DFT results

[HSE06 hybrid DFT] rhombohedral lithium yttrium sulfide (LiYS2) (#166): calculated Eg^dir = 3.98 eV
[r2SCAN+rVV10] trigonal strontium cadmium arsenide (SrCd2As2) (#164): calculated Eg^dir = 0.69 eV
[r2SCAN+U] AgFe(SeO4)2 (C2/m): calculated Eg^dir = 1.33 eV
[HSE06 hybrid DFT] In3AlP4 (P-43m): calculated Eg^dir = 2.02 eV, ρ_calc = 4.24 g/cm^3, formation energy ΔEcp relative to the most competing phases = 11 meV/atom [lab value: In3AlP4 (alloy, P63mc): band gap 2.05 eV (nanostructure, 300 K, cathodoluminescence)]
[r2SCAN meta-GGA] Na2NiH5 (P4/nmm): calculated Eg^dir = 1.27 eV
[HSE06 hybrid DFT] triclinic Ca2(Se2O5)(SeO3) (#2): calculated Eg^dir = 4.97 eV, calculated band-gap energy (incl. SOC) = 4.92 eV
[HSE06 hybrid DFT] triclinic V2Si2O7 (#2): calculated Eg^dir = 3.25 eV
[HSE06 hybrid DFT] zinc blende Ge0.5Si0.5 (#216): calculated Eg^dir = 2.62 eV
[HSE06 hybrid DFT] beta-potassium tetrafluoroargentate(II): calculated Eg^dir = 3.47 eV
[HSE06 hybrid DFT] monoclinic Sr2Sn(OH)8 (#14): calculated Eg^dir = 5.85 eV
[HSE06 hybrid DFT] tetragonal ordered GaSb0.5P0.5 (#122): calculated Eg^dir = 1.61 eV
[HSE06 hybrid DFT] monoclinic B4C (boron carbide) (#8): calculated Eg^dir = 4.14 eV [lab value: B4C (R-3m): band gap 2.09 eV (boron carbide, exact stoichiometry not stated; later revised value)]
[HSE06 hybrid DFT] monoclinic ordered CdSnAs1.5P0.5 (#5): calculated Eg^dir = 0.51 eV, calculated band-gap energy (incl. SOC) = 0.44 eV
[HSE06 hybrid DFT] tetragonal HfGeO4 (hafnium germanate) (#88): calculated Eg^dir = 6.31 eV
[HSE06 hybrid DFT] monoclinic strontium indium iodide (SrIn2I8) (#12): calculated Eg^dir = 2.73 eV, calculated band-gap energy (incl. SOC) = 2.43 eV
[HSE06 hybrid DFT] orthorhombic Y2CrSbO7 (#74): calculated Eg^dir = 4.06 eV, ρ_calc = 5.86 g/cm^3, formation energy ΔEcp relative to the most competing phases = -11 meV/atom